Simulation summary

r²SCAN run on YC2 (space group C2/c) finished: mean atomic volume = 14.1 A^3/atom; vs experiment: YC2 (I4/mmm): volume 13.95 Å³/atom (diffraction)
r²SCAN run on TiWSi2 (space group Pmn2_1) finished: longest W bond length in the first coordination shell = 2.561 Å
HSE06 run on Cu5Au5Sn2 (space group P2), at 5 GPa finished: computed bandgap = 0.00 eV
MS0 run on GaZr2B (space group R-3m), (11-20)-plane biaxial strain: +1% finished: mean density of states in a window of roughly ±0.2 eV centred on E_F = 0.467 states/eV per atom, average Fermi velocity = 4.686 10⁵ m/s